Task: estimate the DFT (r2SCAN) result for ordered BaHf0.5Zr0.5O3 (P4/mmm) (remark: doubtful: it includes the strain energy of another functional's geometry).
Answer: ΔHf -3.68 eV atom⁻¹

Task: estimate the DFT (PBEsol) result for CaCd2AsBi (P3m1).
Answer: DOS within ~0.2 eV of EF 0.050 states/eV per atom

Q: What does DFT (LDA) give for indium germanate (Fd-3m) (+2% (001) biaxial strain)?
A: The calculated band gap is 1.23 eV.
In the lab, unstrained In2Ge2O7 (C2/m) shows a band gap of 4.43 eV.

Q: What does PW91 give for YGa2Al3N6 (P3m1)?
A: The calculated band gap is 2.08 eV.

Q: What does HSE06@PBE give for ordered GaTe0.25Se0.5S0.25 (P3m1)?
A: The calculated minimum vertical band gap is 1.213 eV.

Q: What does DFT (r2SCAN) give for alumina (R3m) (+1.5% (0001) biaxial strain)?
A: The volume per atom is 9.2 Å³/atom.
As measured, unstrained Al2O3 (R-3c) has a volume of 8.47 Å³/atom (diffraction).

Q: What does r2SCAN+SOC give for double perovskite LiSr2ReO6 (Fm-3m) (+1% uniaxial strain parallel to [111])?
A: The electron band mass is 1.03 m₀.

Q: What does DFT (PBEsol) give for Ce2TiAlO6 (P4/mmm)?
A: The total magnetic moment per atom is 0.30 μ_B/atom.

Q: What does DFT (PBE) give for Z phase (NbCrN)?
A: The DOS within ~0.2 eV of EF is 0.386 states/eV per atom.

Task: estimate the PET-MAD-S 1.6 (machine-learned potential) result for TaSF2 (P4/mmm) (-1% (001) biaxial strain).
Answer: volume per atom 19.0 Å³/atom

Q: What does DFT (PBEsol) give for NaGaTe2 (P4/mmm)?
A: The density ρ is 5.606 g/cm³, the average nearest-neighbor distance is 3.122 angstrom, the unit-cell parameter a is 5.745 angstrom, the cell parameter along the c axis is 3.122 angstrom and the mean distance d_avg of the 6 nearest atoms from the Na site is 3.220 angstrom.

Task: estimate the PET-OMAD-S (machine-learned potential) result for ordered InP0.75As0.25 (R3m) (+1% (0001) biaxial strain).
Answer: volume per atom 26.4 Å³/atom

Q: What does DFT (PBE) give for Au5Sn (R32) (+2% uniaxial strain along [11-20])?
A: The unit-cell parameter a is 5.172 angstrom, the cell parameter along the c axis is 14.51 angstrom, the density ρ is 16.10 g/cm³, the average nearest-neighbor distance is 2.930 angstrom, the shortest bond length from Sn to its first coordination sphere is 2.961 angstrom and the longest Sn bond length in the first coordination shell is 3.053 angstrom.
Experiment gives unstrained Au5Sn (ζ', R32) a density of 16300 kg/m³. Experiment gives unstrained Au5Sn (R32) a = 5.092, c = 14.333 Å (diffraction).

Task: estimate the DFT (PBE) result for Ru5Co (P-3m1) (+1.5% biaxial strain in the (0001) plane).
Answer: volume per atom 13.6 Å³/atom

Q: What does r2SCAN+D3(BJ) give for metatelluric acid (P2_12_12_1) (-1.5% (001) biaxial strain)?
A: The electron band mass is 0.56 m₀.

Task: estimate the PBE+D4 result for γ-silicon nitride (Fd-3m) (P = 16 GPa) (remark: doubtful).
Answer: hole conductivity effective mass (directional harmonic mean) 0.772 m₀